Computed values

According to HSE06, CuSbTeSe [Pnma] has a ΔHf of -0.22 eV/atom. According to r²SCAN+D4, trigonal Li4Zn2P2S [No. 164] has a ΔHf of -0.91 eV/atom. At the r²SCAN+U level, monoclinic RbAlV3O8 [No. 8] shows a ΔHf of -2.62 eV/atom. According to r²SCAN+U, trigonal Th2NpO6 [No. 164] has a ΔHf of -4.07 eV/atom. At the r2SCAN level, La2Sb2O7 [Fd-3m] shows a ΔHf of -2.44 eV/atom. According to r2SCAN, cubic MgPdBe4 [No. 216] has a ΔHf of -0.33 eV/atom. At the r²SCAN+rVV10 level, trigonal AlSi2C2N [No. 156] shows a ΔHf of -0.73 eV/atom. At the rev-vdW-DF2 level, GeI2 [R-3m] shows a ΔHf of -0.34 eV/atom. Measurements on GeI2 (P-3m1) find a formation enthalpy of -77.83 kJ/mol (powder, 298 K, solution calorimetry). According to r2SCAN, monoclinic Y2ThRu6 [No. 15] has a ΔHf of -0.31 eV/atom. At the HSE06 level, MgAlAsSe [R3m] shows a ΔHf of -0.96 eV/atom. According to r2SCAN, tetragonal Ta2VB2 [No. 127] has a ΔHf of -0.82 eV/atom. At the HSE06+D3 level, trigonal Cu2MgTe2 [No. 164] shows a ΔHf of -0.45 eV/atom.